Q: What does HSE06 give for orthorhombic perovskite lanthanum yttrium oxide (at 3 GPa)?
A: The theoretical minimum direct band gap is 6.365 eV.

Task: estimate the r2SCAN result for CoTeI (Pmmn) (at 1 GPa).
Answer: density of states N(E) averaged over approximately EF ± 0.2 eV 0.359 states/eV per atom

Task: estimate the GW (G₀W₀@r2SCAN) result for InGaS2 (C2/c).
Answer: theoretical electronic band gap 1.04 eV

Q: What does HSE06 give for Ba2LaBiO6 (R-3)?
A: The theoretical electronic band gap is 3.65 eV.
Experiment gives Ba2LaBiO6 (phase not stated) an optical gap of 1.77 eV (powder, square-root (indirect-type) extrapolation, diffuse reflectance).

Task: estimate the CHGNet 0.3.0 (machine-learned potential) result for InGaN2 (I-42d) (-1% biaxial strain parallel to (001)).
Answer: average volume per atom 13.6 Å^3/atom

Q: What does r2SCAN give for Rb4HCl2Br (P2/m)?
A: The softest optical mode frequency at q = 0 (negative if unstable) is 36.20 cm-1, the ε∞ (isotropic average) is 2.362 and the orientationally averaged refractive index in the long-wavelength limit is 1.537.

Task: estimate the PET-OMAD-S (machine-learned potential) result for SnSi2Ge3 (Cm) (-1% biaxial strain parallel to (001)) (remark: without LO-TO splitting).
Answer: highest phonon wavenumber at q = 0 (without LO–TO splitting) 457 cm-1

Task: estimate the HSE06 result for BaLaCuS2Se (Cmcm).
Answer: average volume per atom 26.8 Å^3/atom

Task: estimate the LDA result for Br (bromine) (I4/m).
Answer: theoretical minimum direct band gap 1.029 eV

Task: estimate the HSE06 result for Ba2CaSnTe4 (P2/m).
Answer: theoretical electronic band gap 2.12 eV

Q: What does PBEsol give for MgCdO2 (Pmmn)?
A: The bulk elastic modulus is 151 GPa.

Q: What does PET-OMAD-S+D3(BJ) (machine-learned potential) give for Na3InI2Cl4 (P-1) (+1% biaxial strain parallel to (001))?
A: The strain-induced change in total energy is 0.446 meV/atom and the mean biaxial stress (tension positive) is 0.282 GPa.

Task: estimate the optPBE-vdW result for MnPt (platinum manganese) (Pmma).
Answer: average volume per atom 14.7 Å^3/atom
Experiment gives MnPt (P4/mmm) a volume of 14.66 Å³/atom (diffraction).

Task: estimate the HSE06 result for Y2Ni2Te (P-6m2) (+2% biaxial strain parallel to (0001)).
Answer: density of states N(E) averaged over approximately EF ± 0.2 eV 0.576 states/eV per atom, strain-induced change in total energy 6.762 meV/atom and mean biaxial stress (tension positive) 2.804 GPa

Q: What does PBEsol give for MgCdSe2 (R3m) (under uniaxial strain of -3.6% in the [0001] direction)?
A: The strain-induced change in total energy is 6.083 meV/atom and the uniaxial normal stress (compression negative) is -1.898 GPa.

Task: estimate the AM05 result for CaAgCu (P4/nmm) (lattice fixed to that of CaMgCu).
Answer: density of states N(E) averaged over approximately EF ± 0.2 eV 0.473 states/eV per atom

Q: What does PBEsol+SOC give for Be2Si2P3Sb (C2)?
A: The mh* (harmonic average over directions) is 0.254 m_e and the max. Γ phonon freq. (computed cell) is 592.1 cm-1.

Q: What does revPBE0 give for CdZn3Se2Te2 (Cm) (+1.2% biaxial strain parallel to (001))?
A: The theoretical electronic band gap is 2.16 eV.

Task: estimate the rVV10 result for NSe2O (P-1) (remark: doubtful).
Answer: mh* (harmonic average over directions) 1.898 m_e

Q: What does LDA give for NbTa2Mo3 (Amm2)?
A: The average volume per atom is 16.1 Å^3/atom.

Task: estimate the HSE06 result for Ti2Mo (I4/mmm).
Answer: average volume per atom 16.5 Å^3/atom

Task: estimate the PBEsol result for La2PtSn3 (Imm2).
Answer: ΔHf -0.79 eV atom⁻¹

Task: estimate the MACE-MPA-0+D3(BJ) (machine-learned potential) result for BSb (boron antimonide) (P42/mnm) (remark: without LO-TO splitting).
Answer: highest phonon wavenumber at q = 0 (without LO–TO splitting) 504 cm-1

Task: estimate the r2SCAN+SOC result for Sr2MgAl3 (Cm) (remark: doubtful: it includes the strain energy of another functional's geometry).
Answer: ΔHf -0.23 eV atom⁻¹

Q: What does HSE06 give for hexagonal close-packed titanium (-2.4% biaxial strain parallel to (10-10))?
A: The theoretical electronic band gap is 0.00 eV.
Experiment gives unstrained Ti (P63/mmc) a band gap of 0 eV (a metal, no gap).

Q: What does HSE06 give for Ti2RhPtSi2 (P-6m2)?
A: The ΔHf is -1.00 eV atom⁻¹.

Task: estimate the PBEsol result for Al2NP (P-4m2).
Answer: polycrystalline transverse sound velocity 4.713 km s⁻¹ and ΘD (elastic) 639.6 K

Q: What does vdW-DF give for Hf2N2Se (Immm)?
A: The theoretical minimum direct band gap is 1.982 eV.

Q: What does PET-MAD-S 1.6 (machine-learned potential) give for Li2LaPd2 (Fmmm)?
A: The average volume per atom is 19.4 Å^3/atom.

Task: estimate the PBEsol result for Ni2AuCu (Cmmm).
Answer: density of states N(E) averaged over approximately EF ± 0.2 eV 1.213 states/eV per atom, spin polarization P close to the Fermi level -43.90 %, Hill-averaged shear modulus GH 68.62 GPa, isotropic Young's modulus in the Voigt–Reuss–Hill (VRH) scheme 184.4 GPa, maximum atom-resolved spin moment 0.258 μ_B and intraband plasma frequency ωp (isotropic average) 5.546 eV

Task: estimate the r2SCAN result for BaRhAl2 (R-3m).
Answer: average volume per atom 24.7 Å^3/atom

Task: estimate the DD-r2SCANH result for Mg2CdZn2Se5 (R3m) (+1.5% biaxial strain in the (0001) plane).
Answer: theoretical minimum direct band gap 2.750 eV